MoNbSSe3 (P3m1) by GFN1-xTB (tight binding) (remark: without LO-TO splitting) => highest phonon wavenumber at q = 0 (without LO–TO splitting) 320 cm⁻¹
tricobalt tetroxide (Co3O4) (Fd-3m), (001)-plane biaxial strain: +1.5% by PBE (remark: doubtful) => volume per atom 9 Å^3/atom [measured: unstrained Co3O4 (Fd-3m): volume 9.37 Å³/atom (diffraction)]
NiTlSb2 (P-4m2), constrained to the TlAlSb2 lattice by vdW-DF-cx => Θ_D (elastic) 105.8 K
ordered Zr0.75Ti0.25N (Pmmm), ε_biax = +1.6% in the (010) plane, all other strains zero by PET-OMAD-S (machine-learned potential) => strain energy 10.70 meV atom⁻¹, average in-plane normal stress (+ tensile, − compressive) 9.162 GPa
In4ISe2S (Cm) by LDA => volume per atom 27 Å^3/atom
In3P2As (P3m1) by HSE06 => calculated smallest valence-to-conduction band gap at the same k-point 0.802 eV
NiCoVSi6 (I4mm) by PBEsol => electronic DOS in a window of about ±0.2 eV centered on the Fermi energy 0.304 states/eV per atom
NiPd (P-3m1) by PET-OMat-S (machine-learned potential) => B_0 176 GPa
ScAsSe2Te, sheet, on the lattice of ScSbSe2Te by PBEsol => average nearest-neighbor distance 2.745 Å, out-of-plane distance between the outermost atoms 6.296 Å, mean distance d_avg of the 6 nearest atoms from the As site 2.767 Å
hafnium orthosilicate (HfSiO4) (R-3m), P = 8 GPa by PBE => volume per atom 21 Å^3/atom [measured: HfSiO4 (I41/amd) at ambient pressure: volume 10.73 Å³/atom (diffraction)]
tetratantalum hafnium pentacarbide (HfTa4C5) (C2/m), -2.4% uniaxial deformation along [010] by PET-MAD-S 1.6 (machine-learned potential) => volume per atom 11 Å^3/atom
HfAl2BaO6 (R32) by r2SCAN => E_f -3.1 eV per atom
15R-ZnS (R3m) by BLYP => volume per atom 21 Å^3/atom [measured: volume 19.85 Å³/atom (15-layer polytype, diffraction)]
Nb3Ta3C2N (P3) by SevenNet-l3i5 (machine-learned potential) => volume per atom 14 Å^3/atom
Rh2CrEr3 (Fd-3m) by PBE => a-axis length 12.54 Å
Bi2Cd3S2Cl8 (C2/m) by PET-OMAD-S+D3(BJ) (machine-learned potential) => E_f -1.0 eV per atom